Simulation summary

InAlN2 (space group I-42d), -1.5% uniaxial strain parallel to [001] / AM05 / strain energy E_s: 1.090 meV per atom / axial stress under uniaxial loading (tensile positive): -1.706 GPa
Y3Ru2Au (space group P4/mmm), -1.5% uniaxial strain parallel to [100] / r²SCAN+rVV10 / calculated energy band gap: 0.00 eV
Ta3Ru4Al (space group Cmmm) / AM05 / electronic density of states near the Fermi level (within about 0.2 eV): 0.790 states/eV per atom
Ba2LuNbO6 (space group Fm-3m) / DFT-HSE06 / atomic volume: 14.7 Å³/atom
NbVW2 (space group P4/mmm) / optPBE-vdW / atomic volume: 15.9 Å³/atom
zirconium(IV) sulfide (space group R-3m) / rVV10 / atomic volume: 23.6 Å³/atom
silicon monophosphide (space group P-3m1), +1% (0001) biaxial strain, out-of-plane dimension fixed / HSE06+D3(BJ) / calculated lowest direct bandgap: 2.549 eV [experimental value: unstrained SiP (Cmc21): band gap = 1.71 eV]
Sc2GaN3 (space group P2_1/m) / PET-OMAD-S (machine-learned potential) / atomic volume: 10.6 Å³/atom
Hf4Au4InGa3 (space group P-43m) / DFT-HSE06 / maximum zone-centre vibrational frequency of the computational cell: 193.0 1/cm / E_mix (ref. HfAuIn and HfAuGa, both F-43m): 9.506 meV per atom
caesium orthovanadate (space group I-42m) / DFT-r2SCAN (remark: without LO-TO splitting) / top zone-centre optical mode: 823 1/cm
ScSbNi2O6 (space group R3) / HISS (remark: not the ground state) / calculated energy band gap: 5.50 eV
Ca2In2I3Cl3 (space group Cm) / DFT-PBEsol / calculated energy band gap: 2.86 eV